Task: estimate the PET-OMat-S (machine-learned potential) result for a neutral K vacancy in K2OsBr6 in Fm-3m (36-atom cell, from the pure elements).
Answer: formation enthalpy 3.27 eV

Q: What does GGA-PBE give for a manganese-for-lithium substitution in ferroelectric TaLiO₃ in R3c, #161 (1 in every 8 substituted) (remark: doubtful: the moment doesn't fit the electron count, so bands are partly filled on this k-mesh)?
A: The calculated largest gap near EF is 1.619 eV and the calculated gap between the highest occupied and lowest unoccupied levels is 0.000 eV.
Experiment gives undoped TaLiO3 (R3c) a band gap of 4.5 eV (UV absorption edge).

Task: estimate the SCAN result for a lanthanum-for-barium substitution in cotunnite-type BaH₂ (1 in every 8 substituted) (remark: doubtful: it includes the strain energy of another functional's geometry).
Answer: energy of substitution 0.65 eV

Task: estimate the GGA-PBEsol result for a nitrogen-for-oxygen substitution in VAgOSe in Pmm2, #25 (dopant: N, 25%).
Answer: DOS within ~0.4 eV of EF 0.486 states/eV per atom, spin polarization near the Fermi level 53.41 %, total magnetic moment per cell 6.781 μB and max. atomic spin moment ms 1.740 μB

Q: What does GGA-PBE give for a gallium-for-cadmium substitution in calcite-type CdCO₃ (dopant: Ga, 16.7%)?
A: The length of lattice vector a is 4.965 Å, the lattice constant c is 16.65 Å, the average of the 6 shortest interatomic distances from the doping site is 2.087 Å and the relative change in volume per atom is -1.845 %.

Task: estimate the GGA-PBEsol result for B substituting for Si (site 3 of 4) in GeSi2 in C2/m (1 in 16).
Answer: length of lattice vector a 20.04 Å, b lattice parameter 3.842 Å, lattice constant c 6.663 Å, average of the 4 shortest interatomic distances from the doping site 2.094 Å and relative change in volume per atom -3.825 %

Q: What does revPBE give for the (111) surface of AuCu3-type ScIn3 in Pm-3m (12.9 Å film)?
A: The work function φ is 3.92 eV.

Task: estimate the HSE result for ordered W₀.₅Mo₀.₅Se₂ in C2/m, #12.
Answer: calculated band gap 1.26 eV
In the lab, W0.5Mo0.5Se2 (monolayer, P63/mmc) shows an optical gap of 1.57 eV (monolayer, 300 K, photoluminescence).